[r2SCAN with HSE06 band edges] Zn₃Se₂S (Cc), substitutional F impurity at the Se site, site 4a at 0.38 0.25 0.63: ZPL for capture of a valence-band hole (initial charge state -1) = 1.71 eV, relaxation energy for hole capture in charge state -1 = 0.68 eV, mean phonon energy of the q → q + 1 hole-capture transition with q = -1 = 23 meV, lower bound to the Huang-Rhys S factor for hole capture at a centre in charge state -1 = 29.8, ΔEb (classical, nonradiative hole capture, q = -1) = 0.39 eV, photoluminescence peak energy for radiative recombination of a valence-band hole with the defect in charge state -1 = 1.03 eV
[hybrid DFT (HSE06)] YOF (R-3m), diffusion of the Hf_Y-V_Y complex, rhombohedral, 2- charge state: (0 0 1) in-plane migration barrier = 3.00 eV, peak energy of the highest guest-atom jump = 2.96 eV
[DFT (r2SCAN)] La₂Al₂Ge₃ (C2/m), (10-1) surface, Ge-terminated, with Al beneath: surface energy per unit area = 0.7 J m⁻²
[r2SCAN+rVV10 with HSE06 band edges] ScAsS₃ (Pnma), Sc vacancy (remark: further charges may be stable): transition level (+1/-1) above Ev = 0.86 eV, transition level (+1/-1) below Ec = 0.73 eV, transition level (-1/-3) above Ev = 1.20 eV, transition level (-1/-3) below Ec = 0.39 eV
[DFT (r2SCAN)] V₅Mo₂ (C2/m), (100) surface, Mo-terminated, with V and V beneath: work function Φ = 4.0 eV
[hybrid DFT (HSE06)] Cu2O (Pn-3m), Cl on O's site next to a vacancy of O (remark: the host may rearrange around Cl_O(-1)): binding energy Eb for (Cl_O-V_O) (q = -1) formed from Cl_O (q = -1) + V_O (q = 0) (energy released on pairing) = 0.31 eV
[r2SCAN+rVV10] Sb₂SeS₂ (Pnma): theoretical spin-orbit-corrected direct band-gap energy = 0.59 eV [observed: Sb2SeS2 (alloy, Pnma): band gap = 1.42 eV (film, optical transmission)]
[DFT (r2SCAN)] SrCu₄As₂ (R-3m), (10-11) surface, Cu-terminated, with As beneath: scalar surface stress ½ Tr f (positive if tensile) = 0.4 N/m
[DFT (r2SCAN)] Zr₃Nb₃Ni₁₆Ge₇ (Fm-3m), random solid solution: mixing energy = -1.0 meV atom⁻¹, interaction parameter of mixing Ω_mix = -0.019 eV per shared site, calculated density = 8.82 g/cm³, volume in excess of the Vegard's law prediction = 0.0 %
[r2SCAN with HSE06 band edges] CaC₂ (I4/mmm), substitutional Si impurity at the C site, in the growth that favours it most (remark: further charges may be stable): defect formation energy of the +4 charge state for EF at the valence band edge = -5.69 eV, defect formation energy of the +2 charge state for EF at the valence band edge = -2.06 eV
[DFT (r2SCAN)] Ge(SeO3)2 (P21/c): shortest Se–O distance = 1.71 angstrom, shortest Ge–O distance = 1.88 angstrom
[PBE0] monoclinic HfO₂ (P2₁/c), Al–Ca complex (Al_Hf–Ca_Hf) (remark: the host may rearrange around Al_Hf–Ca_Hf(0); the host may rearrange around Al_Hf–Ca_Hf(-1)): acceptor level (0/-1) above Ev = 1.06 eV
[hybrid DFT (HSE06)] Ag₂MgGaF₇ (Imma), (110) surface, terminated by a half layer of F, with F and F beneath, from the bulk band edges: CBM depth below vacuum = 4.1 eV
[r2SCAN+U] IrV₃O₉ (C2/c), (001) surface, terminated by a half layer of IrO, with O beneath: theoretical band gap energy at the crystal face = 0.12 eV
[hybrid DFT (HSE06)] Zn(InₓAl₁₋ₓ)₂Te₄ (x = 0.75) (I-4), random solid solution: theoretical Eg = 1.9 eV
[hybrid DFT (HSE06)] CuWO₄ (P-1), (001) surface, terminated by a half layer of O, with WO₂ beneath, from the bulk band edges: CBM depth below vacuum = 5.3 eV
[r2SCAN+rVV10 with HSE06 band edges] GeSiS₃ (P2₁/c), S-on-Si antisite defect: triple acceptor level (-2/-3) above Ev = 2.35 eV, triple acceptor level (-2/-3) below Ec = 0.55 eV
[DFT (r2SCAN)] Ba₈CuIn₂ (C2/m), (201) surface, Ba-terminated, with Ba and Ba beneath: scalar surface stress ½ Tr f (positive if tensile) = 0.7 N/m
[DFT (r2SCAN)] TiSn9O20 (C2/m), (010) surface, ending in 5 O over TiSn9O10, from the bulk band edges: CBM depth below vacuum = 5.9 eV
[hybrid DFT (HSE06)] YWO4 (Cmmm), (111) surface, ending in O over O and YW, from the bulk band edges: CBM depth below vacuum = 3.2 eV
[DFT (r2SCAN)] Ba₂V₃O₉ (P2₁), (100) surface, terminated by O (out of 3 O), with 2 O (out of 3 O) and V beneath: outward relaxation of surface O atoms relative to the slab center = -0.26 angstrom
[DFT (r2SCAN)] MnₓHf₁₋ₓCoGe (x = 0.75) (Pnma), random solid solution: site-averaged size of the atomic-sphere spin moment on hafnium = 0.11 μ_B, site-averaged size of the atomic-sphere spin moment on manganese = 3.66 μ_B, site-averaged size of the atomic-sphere spin moment on cobalt = 0.75 μ_B, site-averaged size of the atomic-sphere spin moment on germanium = 0.06 μ_B
[r2SCAN+rVV10 with HSE06 band edges] 1T-PtS₂, Pt self-interstitial, in the growth that favours it most: defect formation energy of the 0 charge state for EF at the valence band edge = 2.62 eV, defect formation energy of the -1 charge state for EF at the valence band edge = 3.94 eV, defect formation energy of the -2 charge state for EF at the valence band edge = 5.41 eV
[r2SCAN+rVV10 with HSE06 band edges] In2Te2Se (Cc), Se vacancy: acceptor level (0/-1) above Ev = 1.48 eV, acceptor level (0/-1) below Ec = 0.21 eV, double acceptor level (-1/-2) above Ev = 1.55 eV, double acceptor level (-1/-2) below Ec = 0.14 eV
[r2SCAN+rVV10] AgMo₆Te₆ (C2/m), (20-1) surface, Te-terminated, with Te and Mo beneath: cleavage energy Ecl = 23.2 meV/Å^2, scalar surface stress ½ Tr f (positive if tensile) = 0.1 N/m
[r2SCAN+rVV10] tellurite (TeO₂), (100) surface, Te-terminated, with O beneath: surface energy per unit area = 0.6 J m⁻²
[r2SCAN with HSE06 band edges] SrGe2P2 (P42mc), Si on P's site: unpaired-spin count for q = 0 = 1, unpaired-spin count for q = -1 = 0.00
[DFT (r2SCAN)] Ba₃LaPt₂O₉ (C2/c), (001) surface, O-terminated, with BaO beneath: work function Φ = 4.8 eV
[r2SCAN+rVV10] Ba₂GdCl₇ (P2₁/c), (010) surface, Cl-terminated, with Ba beneath, from the bulk band edges: ionization energy = 7.1 eV
[DD-RSH-CAM] ordered Hf₀.₅Zr₀.₅O₂ (Cmmm), substitutional Ta impurity at the Zr site: donor level (+1/0) above Ev = 5.00 eV, donor level (+1/0) below Ec = 1.45 eV, acceptor level (0/-1) above Ev = 5.73 eV, acceptor level (0/-1) below Ec = 0.71 eV
[DFT (r2SCAN)] Sr2P6O17 (P21): energy above the convex hull = 0.0 meV atom⁻¹, cohesion energy = 5.46 eV per atom, calculated density = 3.16 g/cm³
[DFT (r2SCAN)] Ta₃W (P4/mmm), (110) surface, terminated by 2 Ta, with TaW beneath: work function Φ = 3.8 eV